First-principles data

formula; symmetry; system; functional; remark; result; experiment
HfZr5C3N3; Cm; -1.2% biaxial strain in the (001) plane; PBEsol; -; theoretical band gap 0.00 eV; -
MgAg5P; P4/mmm; -; SevenNet-l3i5 (machine-learned potential); -; compression modulus 79 GPa; -
KGaBr6; P1; -; EV93; -; theoretical band gap 2.40 eV; -
ThSi2-type yttrium disilicide; -; -; PBEsol; -; average volume per atom 18.7 Å³ per atom; YSi2 (P6/mmm): volume = 17.71 Å³/atom (diffraction)
RuRh; P-3m1; -; r2SCAN; -; "a-axis length 2.708 Å; unit-cell edge length c 17.23 Å; mass density 12.38 g/cm^3; average nearest-neighbor distance 2.644 Å; minimum distance from Ru to its nearest neighbors 2.622 Å; d_max from Ru to its first coordination shell 2.708 Å"; -
GaAl2N2As; P3m1; -; AM05; -; electronic DOS in a window of about ±0.4 eV centered on the Fermi energy 0.131 states/eV per atom; -
MgFePd6; Cmmm; -; PET-OMat-S (machine-learned potential); -; "isotropic shear modulus μ (Hill approximation) 49.58 GPa; Hill Young's modulus EH 132.2 GPa; largest normal-mode wavenumber at the simulation cell's Brillouin-zone center 258.7 cm-1; E − E(I4mm ordering) 4.547 meV per atom; Poisson's ratio (Hill) 0.333; isotropic aggregate VP 4.478 km/s"; -
CaSbO3; R-3; -; PBEsol; -; electron band mass 0.50 mₑ; -
TaWCo9Cu; R3m; -; SevenNet-0 (machine-learned potential); -; average volume per atom 11.9 Å³ per atom; -
CdScPS; R3m; -; PBEsol; -; heat of formation -0.81 eV atom⁻¹; -
F; Cmce; at 8 GPa; HSE06+D3; -; average volume per atom 10.6 Å³ per atom; -
Mg2CrTaN4; P2/m; under uniaxial strain of +1.5% in the [100] direction, other dimensions fixed; HSE06; -; theoretical band gap 1.64 eV; -
ZrMo2SiC4; P3m1; +1% biaxial strain in the (11-20) plane; r2SCAN; -; "a-axis length 3.449 Å; unit-cell edge length c 10.24 Å; mass density 5.712 g/cm^3; average nearest-neighbor distance 1.987 Å; minimum distance from Zr to its nearest neighbors 2.142 Å; d_max from Zr to its first coordination shell 2.381 Å"; -
Ti6IrNi; Pm-3; -; SevenNet-l3i5 (machine-learned potential); -; "isotropic shear modulus μ (Hill approximation) 38.43 GPa; Hill Young's modulus EH 106.4 GPa; C11 209.0 GPa; C12 124.6 GPa; C44 36.10 GPa; Poisson's ratio (Hill) 0.384"; -
Y8P4TeSe3; Imm2; pressure: 0.5 GPa; SG4; -; electronic DOS in a window of about ±0.4 eV centered on the Fermi energy 0.353 states/eV per atom; -
silicon monoselenide (SiSe); Cmc2_1; -; rev-vdW-DF2; -; average volume per atom 24.5 Å³ per atom; -
LiAl2; Fm-3m; -; PBEsol; -; theoretical band gap 0.00 eV; -
hexagonal delafossite ScCuO2; -; -; PET-OMat-S (machine-learned potential); -; average volume per atom 13.1 Å³ per atom; volume = 12.77 Å³/atom (50 K, diffraction)
TaCo; Pm-3m; -; r²SCAN+SOC; not the ground state; magnetization M 0.92 μB/atom; -
HgGeTeO6; P312; -; r²SCAN-L; -; theoretical smallest direct gap 1.562 eV; -
CaPb2Te3; Immm; lattice parameters set to CaSn2Te3 values; WC; -; hole effective mass (harmonic mean over directions) 0.149 mₑ; -
C11b Cr2Al; I4/mmm; -; HLE17; -; "electronic DOS in a window of about ±0.2 eV centered on the Fermi energy 0.794 states/eV per atom; average vF 2.920 10⁵ m/s"; -
orthorhombic-I hafnium dioxide; Pbca; [001]–[010] shear strain: +4.5%; HSE06; -; theoretical band gap 5.99 eV; unstrained HfO2 (amorphous): band gap = 5.7 eV (electron energy loss spectroscopy)
C4H9NO4S; Pc; -; r²SCAN+D3(BJ); -; average volume per atom 9.3 Å³ per atom; volume = 9.66 Å³/atom (133 K, diffraction)